{"formula": "Li2RhGe", "sg": "F-43m", "xc": "r²SCAN", "volume per atom [Å^3/atom]": 12.9}
{"formula": "Pr5Fe2B6", "sg": "R-3m", "xc": "r²SCAN", "volume per atom [Å^3/atom]": 17.1}
{"formula": "As2Se5", "sg": "Fdd2", "xc": "r²SCAN", "volume per atom [Å^3/atom]": 33.3}
{"formula": "CoGaMn", "sg": "I4mm", "xc": "r²SCAN", "volume per atom [Å^3/atom]": 12.8}
{"formula": "Hf2In3Zr3", "sg": "P63/mcm", "case": "no spin", "xc": "r²SCAN", "volume per atom [Å^3/atom]": 22.7}
{"formula": "SSc2Se2", "sg": "Fddd", "xc": "r2SCAN+rVV10", "volume per atom [Å^3/atom]": 22.8}
{"formula": "K2P2S6", "sg": "Immm", "xc": "r2SCAN+rVV10", "volume per atom [Å^3/atom]": 25.2}
{"formula": "V5Te8", "sg": "C2/m", "xc": "r2SCAN+rVV10", "volume per atom [Å^3/atom]": 24.8}
{"formula": "wurtsalt ZnZrN2", "sg": "P3m1", "xc": "r²SCAN", "volume per atom [Å^3/atom]": 12.3}
{"formula": "LaMg3Ni", "sg": "P21/m", "xc": "r²SCAN", "volume per atom [Å^3/atom]": 22.7}
{"formula": "GaNb3Si", "sg": "Cmmm", "xc": "r²SCAN", "volume per atom [Å^3/atom]": 16.3}
{"formula": "Cu4Mo5O17", "sg": "P-1", "xc": "r²SCAN", "volume per atom [Å^3/atom]": 12.0, "expt.": "volume = 12.15 Å³/atom (diffraction)"}